First-principles data

RuSe2 (Pnnm, no. 58) / PBEsol (remark: without LO-TO splitting) / highest Γ-point phonon frequency: 289 1/cm
BN (P-6m2, no. 187), +3% equibiaxial strain in (0001), other strain components zero / r2SCAN+rVV10 (remark: without LO-TO splitting) / highest Γ-point phonon frequency: 1208 1/cm [expt.: unstrained BN (hexagonal, AA' stacking, P63/mmc): highest zone-centre phonon 1367 cm⁻¹ (infrared spectroscopy)]
K3P (P63/mmc, no. 194), under +5.4% shear between [1-100] and [0001] / TPSS (remark: doubtful) / mh* (harmonic average over directions): 1.674 m_0
CdZn3Se4 (P3m1) / PBE (remark: without LO-TO splitting) / highest Γ-point phonon frequency: 223 1/cm
ScGa3O6 (Cm), +3% biaxial strain in the (001) plane / PBEsol / energy difference ΔE with respect to the unstrained lattice: 10.58 meV/atom / average in-plane stress (σxx + σyy)/2 (tensile > 0): 5.457 GPa
Ag2Te (Cmce, no. 64) / r²SCAN / N(E) within ~0.2 eV of EF: 0.072 states/eV per atom / GH: 12.27 GPa / Young's modulus (Voigt–Reuss–Hill average): 34.44 GPa / relative energy E_rel (reference: P21/c structure): 40.79 meV/atom / ν_VRH: 0.404 / longitudinal wave velocity of the polycrystalline aggregate: 3.092 km s⁻¹
ordered CdSe0.5Te0.5 (R3m, no. 160), biaxial ε∥ = -1.5%, (0001) plane / PBEsol / ε⊥ (normal to the (0001) plane): 1.314 %
PtPdNi2Ge4 (Pm, no. 6), biaxial ε∥ = +1%, (001) plane / PBEsol / lattice parameter a: 5.572 Å / cell length b: 3.568 Å / cell parameter along the c axis: 5.911 Å / theoretical density: 10.03 g/cm3 / average nearest-neighbor distance ⟨dNN⟩: 2.400 Å / shortest Ni–X distance (X in the first shell): 2.375 Å
ordered InAs0.5P0.5 (P-4m2, no. 115) / PBEsol / V/N: 26.7 Å3/atom
tetragonal perovskite BaTiO3, biaxial ε∥ = -0.75%, (100) plane / GW (G0W0 from PBE) / calculated minimum direct band gap: 3.583 eV [expt.: unstrained BaTiO3 (tetragonal, P4mm): smallest direct gap 3.05 eV (single crystal, 298 K, from k^2 extrapolation, optical absorption edge)]
ordered Ge0.375Si0.625 (Amm2, no. 38) / WC (remark: doubtful: the gap is so narrow that the bands may be inverted) / electron band mass: 0.33 m_0
rock-salt ScSb (Fm-3m) / PET-OMAD-S (machine-learned potential) (remark: without LO-TO splitting) / highest Γ-point phonon frequency: 214 1/cm
Si / vdW-DF2 / V/N: 21.7 Å3/atom [expt.: volume 20.02 Å³/atom (diffraction)]
ordered AlAs0.5Sb0.5 (P-4m2, no. 115) / PBE+D4 (remark: without LO-TO splitting) / highest Γ-point phonon frequency: 364 1/cm
SnO, freestanding sheet, uniaxially strained by -0.5% along a shortest lattice vector / r²SCAN / average nearest-neighbor distance ⟨dNN⟩: 2.223 Å / geometric thickness (center to center of the outermost atoms): 2.354 Å / shortest Sn–X distance (X in the first shell): 2.223 Å / longest Sn bond length in the first coordination shell: 2.228 Å / in-plane transverse strain: 0.518 %
ordered W0.75Mo0.25S2 (Pm, no. 6) / r²SCAN / N(E) within ~0.4 eV of EF: 0.276 states/eV per atom